Calculated properties

According to DFT (PBEsol), CoAg (space group P63/mmc) has an E_form of 0.45 eV/atom.
According to DFT (LDA), a two-dimensional crystal of W5S6Se4 (space group Cm) (1-layer) (remark: doubtful: it includes the strain energy of another functional's geometry) has an E_form of -0.80 eV/atom.
At the PET-OMat-S (machine-learned potential) level, WSiC2 (space group P63mc) shows an E_form of 0.30 eV/atom.
According to rSCAN, Sb4Se3Te3 (space group C2/m) (remark: doubtful: it includes the strain energy of another functional's geometry) has an E_form of -0.17 eV/atom.
At the DFT (r2SCAN) level, CdHfO3 (space group R3c) (remark: doubtful: it includes the strain energy of another functional's geometry) shows an E_form of -2.85 eV/atom.
According to r2SCAN+rVV10, Mg2Zn3O5 (space group R3m) has an E_form of -2.14 eV/atom.
According to DFT (PBEsol), Si5GeN8 (space group Cc) has an E_form of -1.09 eV/atom.
At the SevenNet-0 (machine-learned potential) level, B2 IrAl (space group Pm-3m) shows an E_form of -0.95 eV/atom. Experiment gives it a formation enthalpy of -185 kJ/mol (give or take 0.018, by direct synthesis calorimetry).
According to PW91, Ta2NbC3 (space group I4/mmm) (remark: doubtful: it includes the strain energy of another functional's geometry) has an E_form of -0.69 eV/atom.
At the rev-vdW-DF2 level, PbGe3STe3 (space group Pm) shows an E_form of -0.17 eV/atom.
At the DFT (PBE) level, Pb3Sn3S3TeSe2 (space group Cm) shows an E_form of -0.45 eV/atom.
At the r2SCAN+rVV10 level, GaAl3B2AsP5 (space group Cm) (remark: doubtful: it includes the strain energy of another functional's geometry) shows an E_form of -0.39 eV/atom.
According to rSCAN, a two-dimensional crystal of AuScSSe (space group P3m1) (1-layer) (remark: doubtful: it includes the strain energy of another functional's geometry) has an E_form of -1.04 eV/atom.
According to DFT (r2SCAN), MoAlGe (space group P3212) has an E_form of -0.27 eV/atom.
At the PBEsol+D3 level, a two-dimensional crystal of Sn2SSe3 (space group Pm) (1-layer) (remark: doubtful: it includes the strain energy of another functional's geometry) shows an E_form of -0.31 eV/atom.
According to PBE+D3, CdMgSTe (space group P3m1) (remark: doubtful: it includes the strain energy of another functional's geometry) has an E_form of -0.79 eV/atom.
According to MACE-MPA-0 (machine-learned potential), BaSrSnTiO6 (space group Pmmm) has an E_form of -2.78 eV/atom.
According to PBE+D3, CsKAgSbCl6 (space group F-43m) has an E_form of -1.41 eV/atom.
At the DFT (r2SCAN) level, HfCoNiSi2 (space group C2/m) shows an E_form of -0.72 eV/atom.
According to DFT (LDA), MgZn3O4 (space group Amm2) (remark: doubtful: it includes the strain energy of another functional's geometry) has an E_form of -1.86 eV/atom.
According to optB86b-vdW, TiNbN2 (space group I41/amd) (remark: doubtful: it includes the strain energy of another functional's geometry) has an E_form of -1.60 eV/atom.
At the DFT (r2SCAN) level, Hf4ZrN5 (space group Immm) shows an E_form of -1.99 eV/atom.
According to PBE+D3(BJ), K8LiAlP4 (space group C2/m) (remark: doubtful: it includes the strain energy of another functional's geometry) has an E_form of -0.34 eV/atom.
According to WC, Cu4TiS4 (space group I-42m) (remark: doubtful: it includes the strain energy of another functional's geometry) has an E_form of -0.60 eV/atom.